DFT results

| compound | space group | system | theory | remark | result | experiment |
|---|---|---|---|---|---|---|
| Au3 Sn1 | Pm-3m, no. 221 | - | r²SCAN | - | density 15.47 g/cm³; energy above competing phases 104 meV/atom; cohesive energy 3.34 eV/atom; states at Fermi level 0.34 per eV per atom | - |
| Cs2 Te2(3 0 1) | Pbam, no. 55 | - | r2SCAN+rVV10 | - | surface energy 0.29 J/m2 | - |
| Ru1 S1 | P63/mmc, no. 194 | - | r²SCAN | - | shear modulus 82 GPa; Young's modulus 217 GPa | - |
| Cu2 Mo1 O6 Pb1 | Pbca, no. 61 | - | r2SCAN+U | - | bulk modulus 53 GPa | - |
| Bi2 S2 Se1 | Pnma, no. 62 | - | AMSET without the carriers' screening of phonons (r2SCAN's bands fitted to HSE06's, with spin-orbit coupling) | - | share of polar phonons in the pure crystal's scattering of holes at 900 K 95 %; ratio of the best axis's peak power factor with holes at 900 K by AMSET to the worst axis's at that doping 2.9; peak power factor with holes at 900 K by AMSET along the best axis 6.9 μW/(cm K²); conductivity with 10¹⁹ holes per cm³ at 900 K by AMSET 3 S/cm; mobility with 10¹⁹ holes per cm³ at 900 K by AMSET 2 cm²/(V s) | - |
| Al4CON2 | I-42m | temperature: 300 | Boltzmann equation in the hybrid HSE06 | - | mean lattice thermal conductivity at 300 K by the Boltzmann equation in HSE06 87.09 W/(m K); lattice thermal conductivity in its worst direction at 300 K by the Boltzmann equation in HSE06 87.05 W/(m K); ratio of the best direction's lattice thermal conductivity to the worst's at 300 K by the Boltzmann equation in HSE06 1.00; mean width of the phonons, as a share of their frequency, at 300 K by the Boltzmann equation in HSE06 0.33 % | - |
| Cr4 O18 Si1 Ti5 | P-1, no. 2 | - | r2SCAN+U | - | formation energy -2.90 eV/atom | - |
| α-MnSe | Fm-3m, no. 225 | - | HSE06 | - | theoretical least direct gap 3.07 eV; theoretical band gap with spin-orbit coupling 2.25 eV | band gap = 2.5 eV (NaCl type); MnSe (F-43m): band gap = 3.4 eV (film) |
| In1 Sc2 Ti2 W1 | P4/mmm, no. 123 | - | PBEsol | - | volume 19.0 Å³/atom | - |
| CdZnAs4 | Pc | - | r²SCAN | - | formation energy -0.17 eV/atom | - |
| Cu6 Mg1 Zn5 | P-3m1, no. 164 | - | r2SCAN, Reuss's bound at 300 K | - | Reuss bulk modulus at 300 K by r2SCAN 109.7 GPa | - |
| Ag1 Al1 P4 Si2 | I-42m, no. 121 | - | MPB, on r2SCAN with the gap of HSE06 | - | least pitch of two waveguides at 1550 nm 1105 nm | - |
| cubic LaAlO3 | Pm-3m | - | r2SCAN with the gap of HSE06, with independent particles | - | film's extinction coefficient k at 193 nm 0.43; film's refractive index n at 193 nm 2.81 | - |
| As2 Ga1 La1 | Cmc21, no. 36 | - | r²SCAN | without LO-TO splitting | highest zone-center phonon 265 cm-1 | - |
| In3 Ru1 | P42/mnm, no. 136 | - | r²SCAN | - | magnetic moment 0.00 μB/atom | - |
| O4 Sc1 W1 | C2/m, no. 12 | - | r²SCAN | - | magnetic moment 0.00 μB/atom | - |
| Se3 Si1 Zn1 | I-42d, no. 122 | - | r2SCAN+rVV10 | - | volume 23.8 Å³/atom | - |
| BeAl2SiP4 | I-4 | - | r²SCAN | - | formation energy -0.58 eV/atom | - |
| wurtzite LiF | P63mc | (10-13) surface | r²SCAN | - | surface energy 0.77 J/m2 | LiF (Fm-3m): surface energy = 0.34 J/m² (single crystal, solid-vapour) |
| B1 C5 K1 | P-6m2, no. 187 | - | HSE06 | - | volume 12.7 Å³/atom | - |
| Hf3 N12 Sc8 Ta1 | C2/m, no. 12 | - | r²SCAN | - | magnetic moment 0.00 μB/atom | - |
| Co3 O6 Y1 | Cmcm, no. 63 | temperature: 300 | HSE06 | - | lattice thermal conductivity in its best direction at 300 K by the Boltzmann equation in HSE06 55.63 W/(m K); mean lattice thermal conductivity with one isotope of each element at 300 K by the Boltzmann equation in HSE06 41.09 W/(m K); share of the heat-carrying phonons' scattering that is by four-phonon collisions at 300 K by the Boltzmann equation in HSE06 2.7 %; free path beyond which half of the heat is carried at 300 K by the Boltzmann equation in HSE06 54.3 nm; lattice thermal conductivity along a at 300 K by the Boltzmann equation in HSE06 48.08 W/(m K); lattice thermal conductivity along b at 300 K by the Boltzmann equation in HSE06 55.63 W/(m K) | - |
| Ga1 Lu1 O7 Sb1 Y1 | Imma, no. 74 | - | G₀W₀@r2SCAN (with r2SCAN's spin-orbit coupling added) | - | theoretical least direct gap by G0W0 with spin-orbit coupling 5.01 eV; theoretical excess of the least direct gap over the band gap by G0W0 with spin-orbit coupling 0.00 eV | - |
| Lu4 O12 Zr3 | P-1, no. 2 | - | HSE06 | - | theoretical band gap 5.83 eV | - |
| C3 Nb1 W3 | Pm-3m, no. 221 | - | PBEsol | - | theoretical band gap 0.00 eV | - |
| B2 O7 Si2(0 1 0) | Pmn21, no. 31 | - | r²SCAN | - | surface energy 0.16 J/m2 | - |
| Cd1 In2 N4 Sn1 | Pmn21, no. 31 | - | r2SCAN+rVV10 | - | shear modulus 52 GPa; Young's modulus 140 GPa | - |
| ThCoBi | F-43m | temperature: 300 | Boltzmann equation in PET-MAD, on a structure that the potential relaxed and DFT didn't | - | share of the lattice thermal conductivity that is tunnelling between modes at 300 K by the Boltzmann equation in a learned potential 4.00 %; share of the heat-carrying phonons' scattering that is by four-phonon collisions at 300 K by the Boltzmann equation in a learned potential 12.0 %; free path beyond which half of the heat is carried at 300 K by the Boltzmann equation in a learned potential 13.9 nm; lattice thermal conductivity along a at 300 K by the Boltzmann equation in a learned potential 6.98 W/(m K); lattice thermal conductivity along b at 300 K by the Boltzmann equation in a learned potential 6.98 W/(m K); lattice thermal conductivity along c at 300 K by the Boltzmann equation in a learned potential 6.98 W/(m K) | - |
| Ag5Br2Cl4 | R-3m | (0001) surface | r2SCAN+rVV10 | - | surface energy 0.15 J/m2 | - |
| Mn1 S2 Zn1 | I-42d, no. 122 | temperature: 300 | Boltzmann equation in the hybrid HSE06 | without scattering by spins | mean lattice thermal conductivity at 300 K by the Boltzmann equation in HSE06 24.25 W/(m K); lattice thermal conductivity in HSE06 at 300 K in the worst direction 23.3 W/(m K); ratio of the best direction's lattice thermal conductivity to the worst's at 300 K by the Boltzmann equation in HSE06 1.13 | - |
| In1 Mg1 | I41/a, no. 88 | - | r²SCAN | - | magnetic moment 0.00 μB/atom | - |
| Nb1 O8 V3 | Cm, no. 8 | - | Boltzmann equation in r2SCAN+U | - | share of the lattice thermal conductivity that is tunnelling between modes at 300 K by the Boltzmann equation in r2SCAN+U 6.27 %; mean width of the phonons, as a share of their frequency, at 300 K by the Boltzmann equation in r2SCAN+U 2.12 % | - |